First-principles data

tetragonal TiVSi (P4/nmm, #129)
functional: r²SCAN+rVV10
computed band gap: 0.00 eV

Mg2Sn2P3As (C2), +0.75% biaxial strain in the (001) plane
functional: HSE06 hybrid DFT
computed smallest direct gap: 1.851 eV
energy relative to the unstrained cell: 0.894 meV/atom
mean in-plane stress, positive in tension: 0.744 GPa

orthorhombic HfSiC2 (Pmn2_1, #31)
functional: PET-MAD-S 1.6 (machine-learned potential)
shear modulus (Hill average): 142.2 GPa
Young's modulus (Hill average): 347.2 GPa
Poisson's ratio (Hill average): 0.221
longitudinal speed of sound in a polycrystal: 6.898 km/s
transverse speed of sound in a polycrystal: 4.128 km/s
elastic Debye temperature: 602.9 K

hexagonal Mo2Co3Pt (P-6m2, #187)
functional: r²SCAN-L
net moment: 0.61 μB/atom

GaAl3N4 (P-43m), +0.75% biaxial strain in the (001) plane
functional: DFT (PBEsol)
volume: 10.8 Å³/atom

triclinic Cu2SiSeS3 (P1, #1)
functional: DFT (PBEsol)
computed band gap: 0.00 eV

ZrTe2Cl2 (C2/m)
functional: DFT-LDA
density of states within about 0.4 eV of the Fermi level: 0.199 states/eV per atom

La2YLuO6 (P21/c)
functional: DFT (PBEsol)
shear modulus (Hill average): 67.41 GPa
Young's modulus (Hill average): 175.8 GPa
Poisson's ratio (Hill average): 0.304
longitudinal speed of sound in a polycrystal: 5.753 km/s
transverse speed of sound in a polycrystal: 3.055 km/s

tetragonal MgCuZn2 (I4/mmm, #139)
functional: HSE06 hybrid DFT
lowest optical phonon at the zone centre (negative if imaginary): 110.2 cm⁻¹

tetragonal CsKRb2Li4Te4 (I4mm, #107)
functional: DFT (PBEsol)
remark: doubtful
hole mass (harmonic mean over directions): 0.761 m_e

monoclinic Mo3S5Te (Cm, #8)
functional: GFN1-xTB (tight binding)
remark: doubtful: it relaxed to a cell whose proportions differ from the given one's by over 8%
lowest optical phonon at the zone centre (negative if imaginary): 108.5 cm⁻¹

monoclinic HfZrBr8 (P2, #3)
functional: TASK
remark: doubtful
hole mass (harmonic mean over directions): 2.474 m_e

trigonal ScGa5N6 (P3m1, #156)
functional: PET-MAD-S 1.6 (machine-learned potential)
elastic constant C44: 57.64 GPa
Poisson's ratio (Hill average): 0.298
longitudinal speed of sound in a polycrystal: 7.172 km/s
transverse speed of sound in a polycrystal: 3.848 km/s
elastic Debye temperature: 560.8 K

Ca2AlSi3 (Imm2)
functional: r2SCAN meta-GGA
phonon-limited resistivity at 300 K: 34.1 μΩ cm

orthorhombic BaCaNi2Ru2Ge4 (C222, #21)
functional: r2SCAN meta-GGA
computed band gap: 0.00 eV

orthorhombic HfNb2Ni6Ga3 (Immm, #71)
functional: DFT (PBEsol)
density: 9.767 g/cm³
mean distance to the nearest neighbour: 2.539 Å
lattice constant a: 4.215 Å
lattice constant b: 5.918 Å
lattice constant c: 12.62 Å
mean distance from Nb to its 8 nearest neighbours: 2.544 Å

rhombohedral CsNa2LaCl6 (R3, #146)
functional: PET-OMat-S (machine-learned potential)
shear modulus (Hill average): 6.26 GPa
Young's modulus (Hill average): 16.25 GPa
elastic constant C11: 22.67 GPa
elastic constant C12: 10.32 GPa
elastic constant C13: 8.89 GPa
elastic constant C33: 19.96 GPa

triclinic PbCuAgGeS3Se (P1, #1)
functional: r2SCAN meta-GGA
volume: 22.9 Å³/atom

rhombohedral SrGeTe2 (R-3m, #166)
functional: DFT-LDA
volume: 30.0 Å³/atom

tetragonal B2NP (P-4m2, #115), +1% (001) biaxial strain
functional: r2SCAN meta-GGA
remark: without LO-TO splitting
top optical phonon: 910 cm-1

trigonal Ti3S2Te4 (P3m1, #156), under 2 GPa
functional: r²SCAN+rVV10
volume: 23.5 Å³/atom

orthorhombic CsPSSe2 (Immm, #71)
functional: PBEsol+D3(BJ)
remark: doubtful: it relaxed to a cell whose proportions differ from the given one's by over 8%
volume: 27.7 Å³/atom

trigonal NaAlS2 (P-3m1, #164)
functional: LMBJ
remark: doubtful
hole mass (harmonic mean over directions): 0.868 m_e

tetragonal Mg3Pt2In (P4/mmm, #123)
functional: HSE06 hybrid DFT
volume: 17.7 Å³/atom

rhombohedral Pd2NiIn4 (R-3m, #166)
functional: HSE06 hybrid DFT
energy of formation: -0.35 eV/atom

BaSnSb2O8 (P-3m1)
functional: WC
remark: doubtful
hole mass (harmonic mean over directions): 4.981 m_e

orthorhombic W2Al2S7O (Imm2, #44)
functional: HSE06 hybrid DFT
volume: 18.7 Å³/atom

orthorhombic Ca2CO4 (Pnma, #62)
functional: evGW0@PBEsol
computed smallest direct gap: 6.429 eV

TaW2Mo5 (I4/mmm)
functional: EAM (force field)
volume: 16.0 Å³/atom

Al3GaC2O2 (Fmm2), +1.6% uniaxial strain along [010], other dimensions held
functional: r²SCAN+SOC
energy relative to the unstrained cell: 2.604 meV/atom
uniaxial stress, positive in tension: 4.482 GPa

trigonal Sc2O2S (P-3m1, #164), -1.5% (0001) biaxial strain
functional: MACE-MPA-0+D3(BJ) (machine-learned potential)
volume: 13.1 Å³/atom
experiment: unstrained Sc2O2S (P63/mmc): volume 13.43 Å³/atom (diffraction)

orthorhombic CsK3Cl4 (Cmmm, #65), +4.5% biaxial strain parallel to (010), zero out-of-plane strain
functional: HSE06 hybrid DFT
computed band gap: 5.94 eV